Calculated properties

Compound, Space group, System, Method, Remark, Result, measured
In3AlN4, Pm, "biaxial ε_∥ = -1.5%, (001) plane", PBEsol, -, cell volume per atom 13.9 Å3/atom, -
GeSiO4, F-43m, cell parameters taken from HfSiO4, PET-OMat-S (machine-learned potential), without LO-TO splitting, highest optical phonon frequency at Γ 817 cm^-1, -
W2Mo2SeTe7, Pm, -, LDA, -, density of states within about 0.4 eV of the Fermi energy 0.334 states/eV per atom, -
Ti2Si3C5, P3m1, -0.5% uniaxial deformation along [0001], HSE06, "doubtful: the step to a band edge, which was taken from another method's bands, may not hold here", computed VBM–CBM gap 2.02 eV, -
Sn2Si5Ge7, Imm2, "Imm2 ordering, 48% unlike pairs", PBEsol, -, computed VBM–CBM gap 0.21 eV, -
AsF5, I4/m, P = 2 GPa, LDA, -, computed min. direct gap 3.691 eV, -
In2GaP3, P3m1, "biaxial ε_∥ = +0.5%, (0001) plane", PBEsol, -, cell volume per atom 23.8 Å3/atom, -
Lu4Ti3O12, R-3, -, PBE, -, incompressibility 161 GPa, -
K2TeCl6, P21/c, -, r2SCAN, -, cell volume per atom 29.8 Å3/atom, K2TeCl6 (Fm-3m): volume 28.96 Å³/atom (diffraction)
YAlN2, P3m1, -, r2SCAN, -, computed VBM–CBM gap 2.40 eV, -
Na2LaLuS4, C2/m, -, PBE, doubtful, conduction-band effective mass 0.63 m0, -
Al5Sb4Bi, I-4m2, -, PBE, -, ΔE_f -0.12 eV per atom, -
Eu3Co6Sn5, Immm, -, PBE+U, -, magnetization M 1.13 Bohr magnetons per atom, -
alpha-Mg, -, "uniaxial strain ∥ [11-20]: +2.25%, transverse dimensions constant", EAM (force field), -, strain energy E_s 2.541 meV/atom; uniaxial normal stress (compression negative) 1.583 GPa, -
Co5CdO8, F-43m, -, PBE+U, -, maximum local spin moment 2.670 Bohr magnetons, -
Ag3Bi, P-6m2, -, PET-OMAD-S (machine-learned potential), -, total-energy difference E − E_Pm-3m 118.8 meV/atom, -
Ge4TeSe3, R3m, at 2 GPa, LDA, -, cell volume per atom 21.9 Å3/atom, -
Sr2GaTaO6, C2/m, -, PBE, -, density 6.838 g/cc; mean NN distance 2.116 Å; unit-cell parameter a 9.757 Å; unit-cell parameter b 5.636 Å; lattice parameter c 5.657 Å; conventional-cell β 125.4 °, -
LaZn, Pm-3m, -, PBEsol, -, cell volume per atom 25.1 Å3/atom, volume 26.37 Å³/atom (diffraction)
Pb2Ge2Se3Te3, Cm, "uniaxial strain ∥ [010]: +4.5%, transverse dimensions constant", PBE, -, density of states within about 0.2 eV of the Fermi energy 0.547 states/eV per atom, -
Pb2ZnS2Te, I4mm, -, LDA, -, cell volume per atom 27.0 Å3/atom, -
YSc2AlN4, Cm, "biaxial ε_∥ = -1.5%, (100) plane", r2SCAN, -, directionally averaged hole effective mass (harmonic mean) 0.557 m0; strain energy E_s 7.610 meV/atom; mean in-plane stress σ_∥ (positive = tensile) -6.864 GPa, -
CoFe, R-3m, -1.5% uniaxial deformation along [0001], MEAM (force field), -, cell volume per atom 11.5 Å3/atom, unstrained CoFe (Pm-3m): volume 11.66 Å³/atom (diffraction)
CdSnO2, P4mm, -, PBE+D3, -, cell volume per atom 17.4 Å3/atom, -
FeNiB2, Amm2, -, PBE, -, cell volume per atom 8.0 Å3/atom, -
MoFePt2, Pmmm, -, rSCAN, -, magnetization M 0.00 Bohr magnetons per atom, -
Ge4SSe3, Pm, +0.5% uniaxial deformation along [001], rev-vdW-DF2, -, strain energy E_s 0.057 meV/atom; uniaxial normal stress (compression negative) 0.247 GPa, -
SiO2, Pna21, -, HSE06@PBE, -, computed min. direct gap 7.461 eV, "SiO2 (P42/mnm): optical gap 8.75 eV (single crystal, 290 K, optical absorption threshold)"
Sr2RuTiO6, I4/m, -, PBEsol, -, density of states within about 0.2 eV of the Fermi energy 0.284 states/eV per atom; electron spin polarization in an energy window around E_F -51.44 %; maximum local spin moment 1.328 Bohr magnetons, -
Cd2SeTe, P3m1, -2% uniaxial deformation along [1-100], AM05, -, computed VBM–CBM gap 0.15 eV, -
Ba2FeTaO6, P4/mmm, -, PET-OMat-S (machine-learned potential), -, incompressibility 142 GPa, -
Ga3As2Sb, Pm, -, r2SCAN0, "doubtful: the step to a band edge, which was taken from another method's bands, may not hold here", computed VBM–CBM gap 0.00 eV, -